crystal, symmetry, case, theory, result, experimental value
calcium ferrite-type NaTi2O4, -, -, r2SCAN+U, volume 10.5 Å3/atom, volume = 10.51 Å³/atom (diffraction)
AgSbSe2, Cm, 121Sb Mössbauer spectrum, r2SCAN+rVV10, Sb IS vs. InSb -4.90 mm/s; quadrupolar coupling constant at the Sb nucleus 7.08 mm/s; electric field gradient (EFG) Vzz at antimony nuclei -16.2 ×10²¹ V/m²; Sb quadrupolar asymmetry parameter ηQ 0.06, -
Zn2SiO4-V, -, -, DFT-r2SCAN, bulk modulus 189 GPa, -
RuPtAl2, P4/mmm, -, DFT-r2SCAN, formation enthalpy -0.98 eV atom⁻¹, -
PtZn3, Pmmn, -, DFT-r2SCAN, bare plasma frequency ωpl 6.76 eV; r.m.s. Fermi speed 9.40 ×10⁵ m/s; ρ·λ 10.9 ×10⁻¹⁶ Ω m²; plasma frequency along the direction where it is lowest 5.59 eV; maximum plasma energy ħω_p 8.45 eV; ρ × λ (best axis) 7.50 ×10⁻¹⁶ Ω m², -
beta-Nb2C, P-31m, -, DFT-r2SCAN, bare plasma frequency ωpl 3.04 eV; r.m.s. Fermi speed 3.68 ×10⁵ m/s; ρ·λ 20.7 ×10⁻¹⁶ Ω m²; plasma frequency along the direction where it is lowest 2.91 eV; maximum plasma energy ħω_p 3.30 eV; ρ × λ (best axis) 17.4 ×10⁻¹⁶ Ω m², -
Mg2FePtO6, R3, -, r2SCAN+U, net spin moment 0.40 Bohr magnetons per atom, -
U2O2Cl5, Cmmm, -, r2SCAN+U, Pugh's ductility index (B/G) 2.50; longitudinal elastic wave velocity (vl) 3.97 km s⁻¹; transverse sound velocity 2.02 km s⁻¹; average elastic wave velocity vm 2.27 km s⁻¹; θD 225 K; κ_min 0.50 W m-1 K-1, -
MgZnGa6, P4/mmm, -, DFT-r2SCAN, bare plasma frequency ωpl 6.63 eV; r.m.s. Fermi speed 10.7 ×10⁵ m/s; ρ·λ 12.6 ×10⁻¹⁶ Ω m²; plasma frequency along the direction where it is lowest 5.69 eV; maximum plasma energy ħω_p 7.06 eV; ρ × λ (best axis) 11.5 ×10⁻¹⁶ Ω m², -
Sr2YAlTe5, Cmc2_1, -, r2SCAN+rVV10, electric field gradient (EFG) Vzz at yttrium nuclei -1.12 ×10²¹ V/m²; Y quadrupolar asymmetry parameter ηQ 0.49; electric field gradient (EFG) Vzz at aluminum nuclei -1.29 ×10²¹ V/m²; Al quadrupolar asymmetry parameter ηQ 0.49; size of the Al NMR quadrupolar coupling CQ 4.57 MHz; highest pure quadrupole resonance frequency of aluminum 1.31 MHz, -
Rb2PaUSe4, P2/m, -, r2SCAN+rVV10, Fermi-level DOS including spin-orbit effects 0.42 per eV per atom, -
RbTl5Br6, C2/m, -, r2SCAN+rVV10, average Bader charge of Rb 0.83 e; average Bader charge of Tl 0.67 e; average Bader charge of Br -0.70 e, -